{"compound": "FrK3Br4", "space_group": "Cmmm", "method": "PET-MAD-S 1.6 (machine-learned potential)", "remark": "without LO-TO splitting", "highest Γ-point phonon frequency [cm-1]": 130}
{"compound": "strontium arsenide (SrAs2)", "space_group": "#11", "method": "HSE06", "remark": "without LO-TO splitting", "highest Γ-point phonon frequency [cm-1]": 259}
{"compound": "NbF4", "space_group": "I4/mmm", "system": "+1% uniaxial strain along [100]", "method": "rVV10", "remark": "without LO-TO splitting", "highest Γ-point phonon frequency [cm-1]": 595}
{"compound": "RbCaCl3", "space_group": "Pm-3m", "method": "LDA", "remark": "without LO-TO splitting", "highest Γ-point phonon frequency [cm-1]": 315}
{"compound": "AgRhPdZn", "space_group": "F-43m", "method": "HSE06", "remark": "without LO-TO splitting", "highest Γ-point phonon frequency [cm-1]": 197}
{"compound": "zirconium selenide (Zr2Se)", "space_group": "#194", "system": "(11-20)-plane biaxial strain: +0.5%", "method": "GFN1-xTB (tight binding)", "remark": "doubtful: it relaxed to a cell whose proportions differ from the given one's by over 8%; without LO-TO splitting", "highest Γ-point phonon frequency [cm-1]": 148}
{"compound": "cesium palladium chloride (CsPdCl3)", "space_group": "#12", "method": "SevenNet-0 (machine-learned potential)", "remark": "doubtful: it relaxed to a cell whose proportions differ from the given one's by over 8%; without LO-TO splitting", "highest Γ-point phonon frequency [cm-1]": 313}
{"compound": "CaMg2Bi2 intermetallic", "space_group": "#164", "method": "r2SCAN", "remark": "without LO-TO splitting", "highest Γ-point phonon frequency [cm-1]": 240}
{"compound": "nickel copper germanide (NiCuGe)", "space_group": "#38", "method": "PBEsol", "remark": "without LO-TO splitting", "highest Γ-point phonon frequency [cm-1]": 345}
{"compound": "indium gallium aluminum antimonide (In3Ga2Al2Sb7)", "space_group": "#119", "method": "r2SCAN", "remark": "without LO-TO splitting", "highest Γ-point phonon frequency [cm-1]": 322}
{"compound": "Mg6Ag2Pd intermetallic", "space_group": "#164", "method": "MACE-MPA-0 (machine-learned potential)", "remark": "without LO-TO splitting", "highest Γ-point phonon frequency [cm-1]": 258}
{"compound": "ordered AgIn0.5Ga0.5SeTe", "space_group": "#5", "system": "(001)-plane biaxial strain: +1%", "method": "r2SCAN", "remark": "without LO-TO splitting", "highest Γ-point phonon frequency [cm-1]": 217}
{"compound": "rubidium hexafluorotungstate(V)", "space_group": "#148", "method": "PET-OMat-S (machine-learned potential)", "remark": "without LO-TO splitting", "highest Γ-point phonon frequency [cm-1]": 651}
{"compound": "SrCa2LaNi", "space_group": "P4/mmm", "system": "-2.25% biaxial strain in the (100) plane, other dimensions held", "method": "r2SCAN", "remark": "without LO-TO splitting", "highest Γ-point phonon frequency [cm-1]": 206}
{"compound": "Cu2SnS3", "space_group": "Imm2", "system": "+2% biaxial strain in the (001) plane, other dimensions held", "method": "MACE-MPA-0 (machine-learned potential)", "remark": "without LO-TO splitting", "highest Γ-point phonon frequency [cm-1]": 309}
{"compound": "Zn2SnSiN4", "space_group": "I-4", "system": "-1% biaxial strain in the (001) plane", "method": "r²SCAN+D3(BJ)", "remark": "without LO-TO splitting", "highest Γ-point phonon frequency [cm-1]": 815}
{"compound": "cadmium cobalt phosphide (CdCo2P2)", "space_group": "#139", "system": "(100)-plane biaxial strain: +1.5%, cell clamped out of plane", "method": "MACE-MPA-0 (machine-learned potential)", "remark": "without LO-TO splitting", "highest Γ-point phonon frequency [cm-1]": 361}
{"compound": "BaAuSn intermetallic", "space_group": "#194", "system": "(11-20)-plane biaxial strain: +1.5%, cell clamped out of plane", "method": "HSEsol", "remark": "without LO-TO splitting", "highest Γ-point phonon frequency [cm-1]": 148}
{"compound": "Ti2NbBi intermetallic", "space_group": "#123", "method": "PET-OMat-S (machine-learned potential)", "remark": "without LO-TO splitting", "highest Γ-point phonon frequency [cm-1]": 235}
{"compound": "γ-Ge3N4", "space_group": "Fd-3m", "system": "+1% uniaxial strain along [001]", "method": "r2SCAN", "remark": "without LO-TO splitting", "highest Γ-point phonon frequency [cm-1]": 848, "experiment": "unstrained Ge3N4 (Fd-3m): highest zone-centre phonon 856 cm⁻¹ (powder, Raman spectroscopy)"}
{"compound": "cesium gold lead telluride (CsAuPbTe2)", "space_group": "#67", "system": "with the lattice vectors of CsAuCdTe2", "method": "r2SCAN", "remark": "without LO-TO splitting", "highest Γ-point phonon frequency [cm-1]": 192}
{"compound": "Eu2O2Se", "space_group": "#164", "system": "under uniaxial strain of -3% in the [11-20] direction, other dimensions fixed", "method": "PBEsol", "remark": "without LO-TO splitting", "highest Γ-point phonon frequency [cm-1]": 409}
{"compound": "Ti3Pd5", "space_group": "P4/mmm", "system": "+1.6% biaxial strain in the (110) plane, other dimensions held", "method": "PET-MAD-S 1.6 (machine-learned potential)", "remark": "without LO-TO splitting", "highest Γ-point phonon frequency [cm-1]": 228}
{"compound": "chalcopyrite cadmium tin diarsenide", "space_group": "#122", "system": "under uniaxial strain of +3% in the [110] direction, other dimensions fixed", "method": "PBEsol", "remark": "without LO-TO splitting", "highest Γ-point phonon frequency [cm-1]": 214}